First-principles data

When cubic C2 N4 Si1 (Pn-3m, No. 224) is calculated with HSE06+SOC, the calculated maximum bandgap in the neighbourhood of the Fermi energy is 5.589 eV and the calculated gap between the highest occupied and lowest unoccupied levels is 5.589 eV. When Sb substituting for P (site 1 of 4) in monoclinic Al1 As2 Ga5 P4 (Pm, No. 6) (1 in 8) is calculated with DD-r2SCANH, the calculated maximum bandgap in the neighbourhood of the Fermi energy is 1.849 eV and the calculated gap between the highest occupied and lowest unoccupied levels is 1.849 eV. Experiment gives undoped Mg3N2 (Ia-3) a band gap of 2.8 eV. We ran hybrid DFT (HSE06) on Be substituting for Mg in Mg3N2 (Ia-3) (1 in 24) and found that its calculated maximum bandgap in the neighbourhood of the Fermi energy is 2.615 eV and its calculated gap between the highest occupied and lowest unoccupied levels is 2.615 eV. We ran hybrid DFT (HSE06) on a neutral Al-on-B antisite (site 1 of 3) in orthorhombic Al2 B3 Ga3 P8 (P222, No. 16) (32-atom cell) and found that its calculated maximum bandgap in the neighbourhood of the Fermi energy is 1.740 eV and its calculated gap between the highest occupied and lowest unoccupied levels is 1.740 eV. We ran MS-B86bl on Rh substituting for Al in sodalite-type Ca4Al6O13 (1 in 12) and found that its calculated maximum bandgap in the neighbourhood of the Fermi energy is 1.505 eV and its calculated gap between the highest occupied and lowest unoccupied levels is 1.006 eV. When a neutral Te vacancy (site 5 of 5) in Cd2Zn4SeTe5 (P1) (24-atom cell) is calculated with TPSSh, the calculated maximum bandgap in the neighbourhood of the Fermi energy is 1.594 eV and the calculated gap between the highest occupied and lowest unoccupied levels is 1.594 eV. We ran HISS on a neutral P-on-As antisite (next to 3 Ga and 1 In) in monoclinic As2 Ga2 In1 P1 (Cm, No. 8) (36-atom cell) and found that its calculated maximum bandgap in the neighbourhood of the Fermi energy is 1.577 eV and its calculated gap between the highest occupied and lowest unoccupied levels is 1.577 eV. We ran DFT (r2SCAN) on Ag3VS3Se (R3m) and found that its calculated maximum bandgap in the neighbourhood of the Fermi energy is 0.820 eV and its calculated gap between the highest occupied and lowest unoccupied levels is 0.820 eV. When the neutral Se vacancy in orthorhombic Be1 S2 Se2 Zn3 (Cmm2, No. 35) (32-atom cell) is calculated with GW (G0W0@HSE06), the calculated maximum bandgap in the neighbourhood of the Fermi energy is 3.577 eV and the calculated gap between the highest occupied and lowest unoccupied levels is 3.577 eV. We ran HSE12s on KLi6BiO6 (R-3m) (remark: doubtful) and found that its calculated maximum bandgap in the neighbourhood of the Fermi energy is 3.353 eV. When Sb substituting for P in a sheet of P1 Se4 Y1 (1 in 6) is calculated with DFT (PBEsol), the calculated maximum bandgap in the neighbourhood of the Fermi energy is 1.255 eV and the calculated gap between the highest occupied and lowest unoccupied levels is 1.255 eV. Experimentally, Mg0.5Zn0.5O (alloy) has a band gap of 4.5 eV (film). When Mn substituting for Zn in MgZnO2 (I-42d) (under +0.75% of biaxial strain in the (001) plane, 1 in 8) is calculated with vdW-DF, the calculated maximum bandgap in the neighbourhood of the Fermi energy is 0.913 eV and the calculated gap between the highest occupied and lowest unoccupied levels is 0.640 eV. When P substituting for O (1-fold site) in orthorhombic Bi2 O5 Ti1 (Cmc21, No. 36) (1 in 20) is calculated with DFT (PBEsol) (remark: doubtful), the calculated maximum bandgap in the neighbourhood of the Fermi energy is 1.456 eV. We ran hybrid DFT (HSE06) on Cl substituting for S (site 3 of 3) in Cd3S2Te (Fdd2) (1 in 8) and found that its calculated maximum bandgap in the neighbourhood of the Fermi energy is 1.354 eV and its calculated gap between the highest occupied and lowest unoccupied levels is 0.000 eV. Measurements on Mo1 S2 Se2 W1 (alloy, P63/mmc) find an optical gap of 1.74 eV (nanostructure, UV-Vis absorbance). We ran r2SCAN+rVV10 on orthorhombic Mo1 S2 Se2 W1 (Pmm2, No. 25) and found that its calculated maximum bandgap in the neighbourhood of the Fermi energy is 0.746 eV and its calculated gap between the highest occupied and lowest unoccupied levels is 0.746 eV. We ran HSE12 on 2H-CuAlO2 (P63/mmc, No. 194) and found that its calculated maximum bandgap in the neighbourhood of the Fermi energy is 4.041 eV and its calculated gap between the highest occupied and lowest unoccupied levels is 4.041 eV.